First-principles data

Task: estimate the HSE06+D3(BJ) result for trigonal GeSn₃S₅Te₃ [P3m1] (at the lattice parameters of ZrSn₃S₅Te₃).
Answer: calculated bandgap energy 0.00 eV

Task: estimate the PBEsol result for ZrSe2 [P4/nmm].
Answer: calculated bandgap energy 0.00 eV
Measurements on ZrSe2 (1T, P-3m1) find a band gap of 1.2 eV.

Task: estimate the LDA result for triclinic C₁₆H₁₂O₂Se₉ [P-1] (at the lattice parameters of C₁₆H₁₂O₂S₉).
Answer: calculated bandgap energy 0.81 eV

Q: What does WC give for orthorhombic FeNb₈ [Fmmm] (at 8 GPa)?
A: The calculated bandgap energy is 0.00 eV.

Task: estimate the HSE06 result for CdTiWO6 [P-31c].
Answer: calculated bandgap energy 4.17 eV

Q: What does BLYP give for monoclinic Rh₂CaBaO₈ [C2]?
A: The calculated bandgap energy is 0.00 eV.

Task: estimate the r2SCAN+D3(BJ) result for SnVS4 [R3m].
Answer: calculated bandgap energy 0.00 eV

Q: What does HSE06 give for Pb8S3Se4Te [P4/mmm]?
A: The calculated bandgap energy is 0.50 eV.

Q: What does HSE06 give for orthorhombic Zn₂AgMgS₄ [Ama2]?
A: The calculated bandgap energy is 0.00 eV.

Q: What does optB88-vdW give for tetragonal Bi₂NiCoZr₂ [P-4m2]?
A: The calculated bandgap energy is 0.00 eV.

Q: What does HSE06 give for rhombohedral Pb₃ZnS₄ [R-3m]?
A: The calculated bandgap energy is 0.64 eV.

Task: estimate the SCAN result for tetragonal Pt₂CoSc₃ [P4/mmm] (under biaxial strain of +1.5% in the (001) plane).
Answer: calculated bandgap energy 0.00 eV